{"formula": "KHTeO3", "sg": "P-1", "xc": "MACE-MPA-0 (machine-learned potential)", "lowest Γ-point phonon frequency excluding acoustic modes (imaginary reported as negative) [cm⁻¹]": 72.72}
{"formula": "high-pressure clinoenstatite (MgSiO3)", "sg": "C2/c", "case": "(100) plane strained biaxially by +1%", "xc": "DFT-r2SCAN", "atomic volume [A^3/atom]": 10, "observed": "unstrained MgSiO3 (Pbca): volume = 10.41 Å³/atom (diffraction)"}
{"formula": "B6P3AsSb2", "sg": "P3m1", "xc": "DFT-r2SCAN", "formation energy [eV atom⁻¹]": 0.0}
{"formula": "Ti3GeO", "sg": "Pm-3m", "xc": "MS-B86bl", "remark": "doubtful", "atomic volume [A^3/atom]": 14}